Calculated properties

cubic Ga3Sc2Dy3O12 (space group Ia-3d, No. 230) by r2SCAN meta-GGA (remark: 4f moments left out) -> net magnetic moment μ 0.00 Bohr magnetons per atom
tetragonal Ru2PrSi2 (space group P4/nmm, No. 129) by r2SCAN meta-GGA (remark: 4f moments left out) -> net magnetic moment μ 0.00 Bohr magnetons per atom; vs measured: Ru2PrSi2 (I4/mmm): saturation moment per atom = 0.54 μB (single crystal, magnetization)
rhombohedral ReRbF6 (space group R-3, No. 148) by r2SCAN meta-GGA (remark: the magnetic order is undecided) -> net magnetic moment μ 0.25 Bohr magnetons per atom
Cu3Ga2IrO6 (space group C2/m) by r²SCAN+U -> net magnetic moment μ 0.00 Bohr magnetons per atom
monoclinic BiLuNa2Te4 (space group P2/m, No. 10) by r²SCAN+rVV10 -> net magnetic moment μ 0.00 Bohr magnetons per atom
BaMg3(PO4)2(SO4) (space group P-3) by r²SCAN+rVV10 -> net magnetic moment μ 0.00 Bohr magnetons per atom
Ba2InSb2F (space group P212121) by r²SCAN+rVV10 -> net magnetic moment μ 0.00 Bohr magnetons per atom
trigonal InTi7B12Sb (space group P3m1, No. 156) by r2SCAN meta-GGA -> net magnetic moment μ 0.00 Bohr magnetons per atom
trigonal TlLiO2 (space group P-3m1, No. 164) by r²SCAN+rVV10 -> net magnetic moment μ 0.00 Bohr magnetons per atom
Ca2C3H3Br4 (space group P-3) by r2SCAN meta-GGA -> net magnetic moment μ 0.00 Bohr magnetons per atom
La2Os (space group Pnma) by r2SCAN meta-GGA -> net magnetic moment μ 0.00 Bohr magnetons per atom
orthorhombic YCaGe2 (space group Cmcm, No. 63) by r2SCAN meta-GGA -> net magnetic moment μ 0.00 Bohr magnetons per atom
petzite (AuAg3Te2) by r²SCAN+rVV10 -> net magnetic moment μ 0.00 Bohr magnetons per atom
cubic ZnRu2Sc3N (space group Fd-3m, No. 227) by r2SCAN meta-GGA -> net magnetic moment μ 0.00 Bohr magnetons per atom
Zn2GeO4 (space group R-3) by r2SCAN meta-GGA -> net magnetic moment μ 0.00 Bohr magnetons per atom
YScO3 (space group Pnma) by r2SCAN meta-GGA -> net magnetic moment μ 0.00 Bohr magnetons per atom